Task: estimate the r2SCAN meta-GGA result for Cu3Te (Pm-3m, cubic).
Answer: theoretical band-gap energy 0.00 eV

Q: What does DFT (PBEsol) give for MnHfCl6 (R-3, rhombohedral)?
A: The min. optical phonon freq. at Γ (imag. as negative) is 83.66 cm-1.

Task: estimate the r2SCAN+D3(BJ) result for LiSO3F (C2/m, monoclinic) (+1.5% biaxial strain in the (001) plane).
Answer: volume per atom 12.6 Å3/atom
In the lab, unstrained LiSO3F (C2/m) shows a volume of 13.50 Å³/atom (diffraction).

Task: estimate the HISS result for stannite Cu2CdSnS4.
Answer: volume per atom 21.3 Å3/atom